Simulation summary

V5AuC2 (space group Immm) | PET-MAD-S 1.6 (machine-learned potential) | V/N: 11.6 Å³/atom
CrGeAl₂ (space group I4/mmm), P = 5 GPa | r2SCAN | density of states N(E) averaged over approximately EF ± 0.4 eV: 0.384 states/eV per atom | largest on-site spin moment: 2.599 Bohr magnetons
PbHg₄S₃Se₂ (space group Imm2) | r2SCAN+rVV10 | V/N: 28.7 Å³/atom
Rb2SiH5F (space group I4mm) | PBEsol | C33: 27.69 GPa | C44: 9.66 GPa | isotropic Poisson ratio (VRH): 0.277 | longitudinal wave velocity of the polycrystalline aggregate: 3.404 km/s | polycrystalline transverse sound velocity: 1.891 km/s | Debye temperature ΘD from the average sound velocity: 255.5 K
ordered NbMo₀.₅W₀.₅Se₄ (space group Pm), (001) in-plane biaxial strain of +2%, no out-of-plane cell relaxation | r2SCAN+D3(BJ) (remark: doubtful: the cells may differ in a second way, such as a distortion that only some of them made, so their differences needn't come from the stated change) | 589 nm reflectivity: 35.47 % | index of refraction at 589 nm: 3.818 | extinction coefficient κ (λ = 589 nm): 0.674 | index of refraction at 193 nm: 1.732 | extinction coefficient κ (λ = 193 nm): 2.268
Na2ZnSnSe4 (space group I-42m) | PBEsol | orientationally averaged effective hole mass (harmonic average): 0.588 mₑ
ordered K₀.₅Na₀.₅TaO₃ (space group Amm2), (100) biaxial strain, ε = +1.5% | PBEsol | energy difference ΔE with respect to the unstrained lattice: 6.248 meV per atom
Mo-Co-Ir compound Mo₄Co₃Ir (space group Pmm2) | PBEsol | V/N: 13.1 Å³/atom
antiperovskite Sr₃SnO, (001) biaxial strain, ε = -3% | EV93 | calculated band gap: 0.00 eV
BaSeF₆ (space group C2) | PBEsol (remark: doubtful) | electron band mass: 1.86 mₑ
Ru-Cu-Ni-Al compound Ru₄Cu₂NiAl₇ (space group C2/m) | PBEsol | average of the 8 shortest interatomic distances from the Cu site: 2.576 Å
HfIrSb (hafnium iridium antimonide) (space group P4̄2m) | r2SCAN+SOC (remark: doubtful: it includes the strain energy of another functional's geometry) | formation energy per atom: -0.75 eV/atom
Mg₂CdBr₆ (magnesium cadmium bromide) (space group C2/m) | r2SCAN+D3(BJ) | electron band mass: 0.40 mₑ
Na₂LaYSe₄ (sodium lanthanum yttrium selenide) (space group P2/m) | SevenNet-0 (machine-learned potential) (remark: without LO-TO splitting) | highest optical phonon frequency at Γ: 178 cm-1
WC-type ruthenium monoboride, ε = +1.6% along [112̄0], all other strain components zero | r2SCAN | density of states N(E) averaged over approximately EF ± 0.2 eV: 0.275 states/eV per atom | ⟨vF⟩: 6.763 10⁵ m/s | energy difference ΔE with respect to the unstrained lattice: 4.227 meV per atom | axial stress under uniaxial loading (tensile positive): 8.353 GPa
BaSrNiSbO6 (space group F-43m), +2% biaxial strain in the (001) plane | BLYP (remark: doubtful: the average over energy may be far from the value at the Fermi level itself, and can even change the other way) | density of states N(E) averaged over approximately EF ± 0.2 eV: 0.232 states/eV per atom
Zn₂HgSSe₂ (space group Cmc2₁) | r2SCAN50 | calculated band gap: 4.32 eV
Sc3Al (space group Pm-3m) | PET-OMat-S (machine-learned potential) | V/N: 21.8 Å³/atom
wurtzite zinc telluride (space group P6₃mc), (112̄0) biaxial strain, ε = +3% | HSEsol | calculated lowest direct bandgap: 1.635 eV; vs experiment: ZnTe (P63mc): band gap 2.3 eV (nanostructure, micro-photoluminescence of single nanowires at room temperature)
CS₁₄ (space group R3̄m), P = 0.5 GPa | r2SCAN+D3(BJ) | frequency of the lowest Γ-point optical mode (negative values denote imaginary frequencies): 35.21 cm-1
CaCoNiGe₂ (calcium cobalt nickel germanide) (space group I4̄m2), (001) biaxial strain, ε = -3% | HSE06 | density of states N(E) averaged over approximately EF ± 0.2 eV: 0.367 states/eV per atom | spin polarization near the Fermi level: 12.48 % | largest on-site spin moment: 1.538 Bohr magnetons
Ti-Ta-Ni-Al compound TiTa₂NiAl₈ (space group Pmm2) | PBEsol | density of states N(E) averaged over approximately EF ± 0.4 eV: 0.488 states/eV per atom
Sc-Hf-Fe compound Sc₂Hf₃Fe (space group P6₃/mmc) | r2SCAN | V/N: 20.9 Å³/atom
CoPtBr6 (space group C2/m), spins alternating (110) planes | r2SCAN+rVV10 | largest on-site spin moment: 2.566 Bohr magnetons | energy relative to the ferromagnetically initialized state: -3.09 meV per Co atom